First-principles data

Calculations on RuInSn intermetallic in #127 (periodic 1/1 multilayer) with DFT-PBEsol yield a formation energy per atom of -0.12 eV/atom.
With PET-OMat-S (machine-learned potential), we obtain for LaMn₂ intermetallic in #227 (remark: not the ground state) a formation energy per atom of 0.22 eV/atom.
Calculations on Cu₂AuNiPt₂Fe₂ in #115 (periodic 1/1 multilayer) with DFT-PBEsol yield a volume of 13.0 Å³ per atom.
Calculations on Fe₃Co₄Cu intermetallic in #123 with DFT-r2SCAN (remark: doubtful: it includes the strain energy of another functional's geometry) yield a formation energy per atom of -0.08 eV/atom.
Calculations on Ir4GaSn2Pb in P-6m2 (2 + 2 superlattice) with DFT-PBEsol yield a formation energy per atom of -0.06 eV/atom.
Calculations on L12 Rh₃Ti with OFR2 (remark: doubtful: it includes the strain energy of another functional's geometry) yield a formation energy per atom of -0.64 eV/atom.
With DFT-HSE06, we obtain for La₂FeRuAl₆ intermetallic in #123 (periodic 1/1 multilayer) a calculated energy gap of 0.00 eV.
Calculations on TiWRu6Al4 in Pmmm (1 + 1 superlattice) with DFT-PBEsol yield an electronic density of states near the Fermi level (within about 0.4 eV) of 0.505 states/eV per atom.
Calculations on NbVFe intermetallic in #123 (periodic 1/1 multilayer) with DFT (LDA) yield a formation energy per atom of -0.06 eV/atom.
With DFT-r2SCAN, we obtain for Ta₅VAu₂ intermetallic in #115 a net magnetization of 0.27 Bohr magnetons per atom.
Calculations on CoSi (cobalt monosilicide) in #59 with MVS yield a net magnetization of 0.32 Bohr magnetons per atom.
With DFT-PBEsol, we obtain for cadmium mercury arsenide (CdHgAs₄) in #22 an electronic density of states near the Fermi level (within about 0.4 eV) of 0.129 states/eV per atom.
With DFT-PBEsol, we obtain for Y₂Sr₂O₄IBr in #99 (periodic 2/2 multilayer) a calculated energy gap of 2.36 eV.
With PBEsol+D3, we obtain for Cu₃Sn intermetallic in #194 a calculated energy gap of 0.00 eV. When Cu3Sn (Cmcm) is measured, the band gap is 0 eV (metallic, no gap).
With DFT-HSE06, we obtain for Cu₅Pt₅InPb intermetallic in #25 (periodic 2/2 multilayer) a calculated energy gap of 0.00 eV.
Calculations on Hf4Au2AlIn in P4/mmm (1 + 1 superlattice) with PET-OMat-S (machine-learned potential) yield a bulk modulus B of 114 GPa.